Crystal  Symmetry  Functional  Result  lab value
Mg2P2Se6  R-3, rhombohedral  r2SCAN+rVV10  volume per atom 23.9 Å³/atom  volume = 23.91 Å³/atom (diffraction)
Ga2O3  Cmc21  r2SCAN+rVV10  net magnetization 0.00 μ_B/atom  -
Au4Zn3Al5  P-43m  r2SCAN  net magnetization 0.00 μ_B/atom  -
LiMg2Ir  Fm-3m, cubic  r2SCAN  calculated band gap 0.00 eV  -
BaIn2Br4  Pmn21  r2SCAN+rVV10  volumetric mass density 4.90 g cm⁻³; formation energy ΔEcp relative to the most competing phases 45 meV atom⁻¹; cohesive energy of the solid 3.39 eV atom⁻¹  -
Li2NiPb  F-43m, cubic  PBEsol, quasi-harmonic to first order  αL (directional mean, 300 K, PBEsol) 21.5 10⁻⁶/K; average Grüneisen parameter at room temperature (PBEsol) 1.57; (∂P/∂T)_V at room temperature from PBEsol 3.89 MPa/K  -
Sb2Se2S  R-3m, rhombohedral  r2SCAN+rVV10  energy per unit area required to peel a layer from the bulk 19.2 meV/Å²  -
Rb2TiF6 (rubidium hexafluorotitanate(IV))  P63mc, hexagonal  r2SCAN  optical dielectric constant 2.20; wavenumber of the lowest optical phonon at the Γ point 49 cm⁻¹; highest Γ-point phonon frequency including LO–TO splitting 655 cm⁻¹  -